zinc-blende SiC; DFT (PBEsol); theoretical density 3.203 g/cm³; avg. NN distance r$_{NN}$ 1.890 Å; lattice constant a 4.364 Å; smallest separation between any silicon atom and another atom 1.890 Å; vs experiment: density 3.18 g/cm³ (β, whiskers), a = 4.359 Å (3C cubic zincblende, powder diffraction reference card)
Ge2 Hf1 Ti1 (space group Pmma, #51), biaxial ε$_∥$ = -1.5%, (001) plane; DFT-LDA; volume per atom 16.4 Å3/atom
Ge3 La1 Rh1 (space group I4mm, #107), at the lattice parameters of LaRhSi$_3$; rev-vdW-DF2; average DOS within approximately ±0.2 eV of the Fermi level 0.306 states/eV per atom
C8 Si7 Sn1 (space group R3m, #160), ε_[11$\bar{2}$0] = -1%, uniaxial; DFT (PBE); mean transverse normal strain 0.150 %
PtSi (space group P63mc); DFT (PBE) (remark: doubtful: it includes the strain energy of another functional's geometry); formation energy from the elements -0.35 eV per atom; vs experiment: PtSi (Pnma): formation enthalpy -120 kJ/mol (298.15 K)
In1 O3 Sc1 (space group R3c, #161); DFT (PBE); electron effective mass 0.40 mₑ
Al1 Ga2 P3 (space group C222, #21), biaxial ε$_∥$ = +1.5%, (010) plane; r2SCAN meta-GGA; computed energy gap 1.75 eV
Al3 As4 In1 (space group Cm, #8), ε_[001] = -1%, uniaxial; DFT (PBEsol); distance from indium to the furthest atom in its first coordination sphere 2.624 Å; mean transverse normal strain 0.269 %
α-quartz SiO$_2$ (space group P3$_2$21, #154), under biaxial strain of +2% in the (0001) plane, other dimensions fixed; BKS (force field); E$_{strain}$ 3.007 meV/atom; mean in-plane stress σ$_∥$ (positive = tensile) 1.812 GPa
Hf2SSe3 (space group P-3m1), P-3m1 order with 12% unlike pairs; PET-OMat-S+D3(BJ) (machine-learned potential); volume per atom 23.6 Å3/atom
Lu1 Nb1 O4 (space group Cmmm, #65), at the lattice parameters of LaNbO$_4$; DFT (PBEsol); avg. NN distance r$_{NN}$ 2.086 Å; mean distance between the lutetium site and the 6 closest atoms 2.319 Å
Al1 In1 O6 Zn3 (space group R3m, #160), biaxial ε$_∥$ = -2%, (0001) plane; DFT (PBEsol); lattice constant a 3.188 Å; cell parameter along the c axis 42.08 Å; theoretical density 5.836 g/cm³; avg. NN distance r$_{NN}$ 1.946 Å; smallest first-neighbour distance of zinc 1.958 Å; distance from zinc to the furthest atom in its first coordination sphere 1.968 Å
delta-TaN (space group Fm$\bar{3}$m, #225); DFT (PBE); theoretical density 15.03 g/cm³; avg. NN distance r$_{NN}$ 2.208 Å; lattice constant a 4.416 Å; mean distance between the tantalum site and the 6 closest atoms 2.208 Å; vs experiment: density 15.6 g/cm³ (δ, fcc), a = 4.336 Å (δ, NaCl type, 298 K)
Ga1 In1 Te2 (space group I4/mcm, #140), ε_[001] = +1.6%, uniaxial; PET-OMAD-S (machine-learned potential); volume per atom 28.5 Å3/atom
I1 La1 O1 (space group P4/nmm, #129); PBE+D3(BJ) (remark: doubtful); electron effective mass 0.80 mₑ
O5 Re1 Sn1 (space group Amm2, #38); DFT (PBEsol); formation energy from the elements -1.45 eV per atom
Ag1 Co1 (space group Pmma, #51); MACE-MPA-0 (machine-learned potential); volume per atom 14.6 Å3/atom
Ga1 P2 Y1 (space group P3m1, #156); DFT (PBEsol) (remark: doubtful: the cell is unstable against strain in DFT); elastic constant C$_{11}$ 83.30 GPa; elastic constant C$_{12}$ 38.53 GPa; elastic constant C$_{13}$ 48.12 GPa; elastic constant C$_{33}$ 117.0 GPa; elastic constant C$_{44}$ -12.02 GPa
Be2 C1 (space group Fm$\bar{3}$m, #225); DFT (PBEsol); volume per atom 6.7 Å3/atom; vs experiment: volume 6.77 Å³/atom (diffraction)
W2Re2SeTe7 (space group Pm); rev-vdW-DF2; theoretical density 9.387 g/cm³; avg. NN distance r$_{NN}$ 2.675 Å; lattice constant a 6.268 Å; length of lattice vector b 3.437 Å; cell parameter along the c axis 14.09 Å; conventional-cell β 93.95 degrees
B4 Ge1 In1 (space group Pmmm, #47); DFT (PBEsol); average DOS within approximately ±0.2 eV of the Fermi level 0.295 states/eV per atom
Si3GeO8 (space group Pmmm), +1.5% uniaxial strain along [100]; DFT-LDA; electron effective mass 0.49 mₑ
HfZrTi2O8 (space group C222), -1% biaxial strain in the (100) plane; r2SCAN meta-GGA (remark: doubtful); hole effective mass (harmonic mean over directions) 2.486 mₑ
Ba1 Hf2 O6 Sr1 (space group Fm$\bar{3}$m, #225), biaxial ε$_∥$ = -0.5%, (111) plane; DFT (PBE); computed direct band gap 3.615 eV